Simulation summary

Crystal & Space group & System & Functional & Remark & Volume [Å^3/atom] & lab value \\
\hline
Pd & Fm-3m & - & rSCAN & - & 15 & volume = 14.71 Å³/atom (diffraction) \\
cupric selenate & Cmcm, No. 63 & - & MACE-MPA-0 (machine-learned potential) & - & 13 & - \\
PtFe4 & I4/mmm, No. 139 & - & PBEsol & - & 12 & - \\
K4CuAgP2 & C2/m & +1.5% biaxial strain in the (100) plane & SevenNet-l3i5 (machine-learned potential) & - & 28 & - \\
ordered InAs0.75Sb0.25 & Cm, No. 8 & +0.8% uniaxial strain along [100] & PET-OMAD-S+D3(BJ) (machine-learned potential) & - & 29 & - \\
K3NaCrCl6 & R-3m, No. 166 & at 2 GPa & MACE-MPA-0 (machine-learned potential) & - & 27 & - \\
LaPbAlNbO6 & F-43m, No. 216 & at 5 GPa & MACE-MPA-0 (machine-learned potential) & - & 12 & - \\
Nb4VN5 & P-6m2 & -2% biaxial strain in the (0001) plane & PET-OMat-S (machine-learned potential) & - & 10 & - \\
Sn & Fm-3m & - & PET-MAD-S 1.6 (machine-learned potential) & - & 27 & Sn (I41/amd): volume = 27.05 Å³/atom (diffraction) \\
WC-type niobium(III) nitride & - & - & r2SCAN & - & 11 & volume = 10.44 Å³/atom (diffraction) \\
GeHfO4 & F-43m, No. 216 & - & PBE+U & - & 26 & GeHfO4 (I41/a): volume = 10.34 Å³/atom (diffraction) \\
Ga2Al2SbAs3 & Cm, No. 8 & +1.5% biaxial strain in the (010) plane & GFN1-xTB (tight binding) & - & 24 & - \\
MoRu3 & P-6m2, No. 187 & -1.5% uniaxial strain along [11-20] & PBE & - & 14 & - \\
ordered Hf0.5Zr0.5O2 & P-4m2, No. 115 & - & PBE & - & 11 & - \\
ordered ZnS0.5Te0.5 & P3m1, No. 156 & at 1.5 GPa & PET-MAD-S 1.6 (machine-learned potential) & - & 23 & - \\
rock salt columbium carbide & - & - & PBEsol & - & 11 & volume = 11.16 Å³/atom (diffraction) \\
TiTaNbCo9 & Amm2, No. 38 & +2% uniaxial strain along [100] & PBE & doubtful: the cells may be in different spin or electronic states, so their differences needn't come from the stated change & 12 & - \\
MoSiAs & P4/nmm, No. 129 & - & MACE-MPA-0 (machine-learned potential) & - & 15 & - \\
Bi2Se & P-3m1, No. 164 & +2.4% biaxial strain in the (10-10) plane & SevenNet-l3i5 (machine-learned potential) & - & 33 & - \\
rock-salt NaBr & Fm-3m & - & RPBE & - & 30 & volume = 26.65 Å³/atom (305 K, diffraction) \\
BaSn3 & Pm-3m, No. 221 & - & r2SCAN & - & 31 & BaSn3 (P63/mmc): volume = 30.93 Å³/atom (120 K, diffraction) \\
TaNbSe3 & P21/m, No. 11 & - & PET-MAD-S 1.6 (machine-learned potential) & - & 21 & - \\
Na2Ni2CS & P4mm & - & PET-MAD-S 1.6 (machine-learned potential) & doubtful: it relaxed to a cell whose proportions differ from the given one's by over 8% & 18 & - \\
zinc blende Si0.5Ge0.5 & - & +1% uniaxial strain along [111] & optB86b-vdW & - & 22 & - \\
Cu3AsSe4 & I-42m, No. 121 & +1.5% uniaxial strain along [001] & PBEsol & - & 21 & - \\
In2CO & P4/mmm, No. 123 & -1% biaxial strain in the (001) plane & MACE-MPA-0 (machine-learned potential) & - & 14 & - \\
InGaSb2 & Cm & +1.2% biaxial strain in the (100) plane & PBEsol & - & 32 & - \\
Bi2AlFeO6 & Amm2, No. 38 & - & MACE-MPA-0 (machine-learned potential) & - & 14 & - \\
Pb2ZnF6 & I4/mmm, No. 139 & at 5 GPa & r2SCAN+rVV10 & - & 13 & - \\
BaSrZr2O6 & P4/mmm & - & LDA & - & 14 & - \\
ordered In0.75Ga0.25Te & I422, No. 97 & +1% biaxial strain in the (001) plane & MACE-MPA-0 (machine-learned potential) & - & 33 & - \\
WTiO4 & Pnc2, No. 30 & - & PBEsol & - & 11 & - \\